{"compound": "BaCaAsF", "system": "(101) film, about 8 Å thick (on the ordered crystal's own axes), with Pb for the outermost Ca", "method": "sX-LDA", "calculated E_g [eV]": 1.1}
{"compound": "As4Hf2Ni2Pd2Ti", "space_group": "Pm", "method": "HSE06", "calculated E_g [eV]": 0.0}
{"compound": "CdHg6S6Se", "space_group": "Imm2", "method": "LDA", "calculated E_g [eV]": 0.0}
{"compound": "CoNi2Ta", "space_group": "I-4m2", "system": "(1 0 0) face, film thickness 9.1 Å", "method": "HSE06", "calculated E_g [eV]": 0.0}
{"compound": "Ti2NbSb", "space_group": "P4/mmm", "system": "(110) surface, 4.9 Å film", "method": "r²SCAN+SOC", "calculated E_g [eV]": 0.0}
{"compound": "ordered W0.6Mo0.4", "space_group": "Fmmm", "system": "(0 1 0) face, film thickness 4.5 Å", "method": "optB88-vdW", "calculated E_g [eV]": 0.0}
{"compound": "bcc vanadium", "system": "(10-10) face, film thickness 11.1 Å", "method": "HSE06", "calculated E_g [eV]": 0.0, "experiment": "bulk V (Im-3m): band gap = 0 eV (a metal, no gap)"}
{"compound": "Mg3Rh2Zn4", "space_group": "C2/m", "system": "(100) surface, 4.2 Å film", "method": "HSE12s", "calculated E_g [eV]": 0.0}
{"compound": "In2PdSc", "space_group": "Cmcm", "system": "(0 0 1) face, film thickness 10.9 Å", "method": "PBEsol", "calculated E_g [eV]": 0.0}
{"compound": "Cu4Pd5", "space_group": "I4/mmm", "method": "HSE06", "calculated E_g [eV]": 0.0}
{"compound": "CdMg2S2Se", "space_group": "Cmc21", "method": "SCAN0", "calculated E_g [eV]": 4.4}
{"compound": "HfRuSb", "space_group": "F-43m", "system": "(110) surface, 4.4 Å film", "method": "TM", "calculated E_g [eV]": 0.0}
{"compound": "CdZnSiGeAs4", "space_group": "I-4", "method": "sX-LDA", "calculated E_g [eV]": 1.3}
{"compound": "ordered CdS0.25Se0.75", "space_group": "C2/m", "system": "(0 1 0) face, film thickness 5.9 Å", "method": "LDA", "calculated E_g [eV]": 0.0}
{"compound": "Ge3S2Se3Sn2", "space_group": "Cm", "system": "(0 1 0) face, film thickness 7.9 Å", "method": "HSEsol", "calculated E_g [eV]": 1.2}
{"compound": "C2OTi6", "space_group": "P42/mnm", "method": "r²SCAN+D3(BJ)-ATM", "calculated E_g [eV]": 0.0}
{"compound": "AgGaZn", "space_group": "I4mm", "system": "(1 0 0) face, film thickness 12.1 Å", "method": "HSE06", "calculated E_g [eV]": 0.0}
{"compound": "H5NiSr2", "space_group": "I4mm", "method": "HSE06", "calculated E_g [eV]": 0.0}
{"compound": "As2GaIn3Sb2", "space_group": "Amm2", "method": "LDA", "calculated E_g [eV]": 0.0}
{"compound": "ordered Hf0.25Ti0.75S2", "space_group": "R-3m", "method": "PBEsol", "calculated E_g [eV]": 0.0}
{"compound": "B1 sodium chloride", "system": "(0 0 1) face, film thickness 8.4 Å", "method": "HSE06@PBE", "calculated E_g [eV]": 6.4, "experiment": "bulk NaCl (Fm-3m): band gap = 8.6 eV (298 K)"}
{"compound": "NiAs-type nickel polonide", "system": "(10-10) face, film thickness 10.8 Å", "method": "HSE12s", "calculated E_g [eV]": 0.0}
{"compound": "AlTaTi", "space_group": "P63/mmc", "system": "(10-10) face, film thickness 3.9 Å", "method": "LDA", "calculated E_g [eV]": 0.0}
{"compound": "CoCu5Sn6", "space_group": "R-3", "system": "(11-20) face, film thickness 10.6 Å", "method": "BEEF-vdW", "calculated E_g [eV]": 0.0}
{"compound": "NiRe2O8", "space_group": "P-3m1", "system": "sheet, 1 layer", "method": "rVV10", "calculated E_g [eV]": 1.7}
{"compound": "AlN2Ti", "space_group": "P3m1", "method": "LDA", "calculated E_g [eV]": 0.0}
{"compound": "Mo2ReSe6", "space_group": "Cm", "system": "2D slab, 1L", "method": "rVV10", "calculated E_g [eV]": 0.0}
{"compound": "GeSb2Sc2SnTe8", "space_group": "Pm", "method": "sX-LDA", "calculated E_g [eV]": 0.5}
{"compound": "HfS2Te2V", "system": "2D slab", "method": "r²SCAN+rVV10", "calculated E_g [eV]": 0.0}
{"compound": "manganese aluminum (MnAl)", "space_group": "P4/mmm", "system": "(1 0 1) face, film thickness 12.8 Å", "method": "HISS", "calculated E_g [eV]": 0.0}
{"compound": "CrMoN4W2", "space_group": "P-6m2", "method": "HSEsol", "calculated E_g [eV]": 0.0}
{"compound": "Ca2Pd2Sr", "space_group": "P4/mbm", "method": "r2SCAN", "calculated E_g [eV]": 0.0}